First-principles data

## IrNiGeSi (Pmn21)
SCAN results
remark: doubtful: it includes the strain energy of another functional's geometry
formation energy: -0.56 eV per atom

## Mg2Ni (#140)
TPSS results
formation energy: -0.11 eV per atom
experiment: Mg2Ni (P6222): formation enthalpy -36.3 kJ/mol (calorimetry)